Simulation summary

| Compound | Symmetry | Case | Functional | Theoretical E_g^dir [eV] | experiment |
|---|---|---|---|---|---|
| Pb4SnSe5 | I4/mmm | -1% biaxial strain in the (001) plane | hybrid DFT (HSE06) | 0.379 | - |
| SrYGaO4 | I4mm | - | DFT-PBE | 4.058 | - |
| Ga5AlAs6 | C222 | -2% biaxial strain in the (001) plane | HSE06@PBE | 1.133 | - |
| wurtzite SiGe | P63mc | +2.4% biaxial strain in the (10-10) plane | DFT (r2SCAN) | 0.662 | - |
| Y3Si6N11 | P4bm | -1% biaxial strain in the (001) plane | DFT-PBEsol | 3.033 | - |
| CdHgBr2I2 | P-4m2 | +0.5% uniaxial strain along [110] | PBE+D3(BJ) | 1.266 | - |
| ordered In0.75Al0.25N | Cm | -1.5% biaxial strain in the (001) plane | DFT-PBEsol | 0.394 | - |
| PbCdTe2 | P3m1 | - | DFT-PBE | 1.300 | - |
| K2HgO2 | I4/mmm | - | DFT-PBEsol | 2.332 | - |
| vacancy-ordered double perovskite Cs2PdI6 | - | - | DFT-PBE | 0.185 | - |
| sodium metaniobate | Amm2 | - | PW91 | 2.978 | NaNbO3 (Pbcm): smallest direct gap = 4.45 eV (295 K, spectroscopic ellipsometry) |
| ordered Ge0.25Si0.75O2 | C2/m | +2% biaxial strain in the (100) plane, other dimensions held | HSE06@PBE | 5.283 | - |
| tungsten(IV) oxide | P6_3/mmc | - | DFT (LDA) | 1.534 | - |
| NaNbO2S | P4/mmm | - | GW (G0W0 from PBEsol) | 1.631 | - |
| Na2PtO3 | Fddd | - | DFT (r2SCAN) | 1.849 | - |
| h-BN | P63/mmc | +1.5% biaxial strain in the (0001) plane | GW (G0W0 from PBE) | 4.784 | BN (hexagonal layered, P63/mmc): smallest direct gap = 6.36 eV (film, 300 K, photocurrent excitation spectroscopy) |